DFT results

| compound | space group | system | experiment | theory | remark | result |
|---|---|---|---|---|---|---|
| Ge8 Hf2 Lu1 Sc1 | Cm | - | - | optB88-vdW | - | DOS within ~0.4 eV of EF 0.322 states/eV per atom; alloy formation enthalpy from the Amm2 parent compounds ScHfGe4 and LuHfGe4 2.670 meV/atom |
| Ag3 Au1 Te2 Y4 | Imm2 | - | - | HSE06 | - | volume 26.7 Å³/atom |
| Ca1 Cu2 Zn2 | I4/mmm | - | - | HSE06 | - | DOS within ~0.2 eV of EF 0.325 states/eV per atom |
| Cd1 Pb2 S2 Se1 | P-3m1 | - | - | GLLB-SC | - | calculated minimum vertical band gap 1.474 eV |
| Cs2 H4 Mg1 | I4/mmm | - | - | AM05 | - | softest optical mode frequency at q = 0 (negative if unstable) 60.83 cm-1 |
| dhcp palladium | - | uniaxial strain ε = +0.8% along [11-20] | unstrained Pd (Fm-3m): volume = 14.75 Å³/atom (diffraction) | MACE-MPA-0 (machine-learned potential) | - | volume 15.6 Å³/atom |
| TiMoZn4 | F-43m | - | - | r²SCAN | - | calculated E_gap 0.00 eV |
| LuDyO4 | Cm | - | - | HSE12s | - | maximum atom-resolved spin moment 4.929 Bohr magnetons |
| Au3 Bi1 K1 Na2 Sb1 | R3m | - | - | PBEsol | - | K0 29 GPa |
| Cd3 Mg1 S2 Se1 Te1 | Pm | - | - | MS1 | - | volume 28.2 Å³/atom |
| CdZn3Se3Te | Pmm2 | +2.4% uniaxial strain along [010] | - | PET-OMat-S (machine-learned potential) | without LO-TO splitting | highest optical phonon frequency at Γ 207 cm-1 |
| Ag2 At6 Au1 Li3 | P31m | - | - | r2SCAN-L | doubtful: it includes the strain energy of another functional's geometry | E_form -0.76 eV per atom |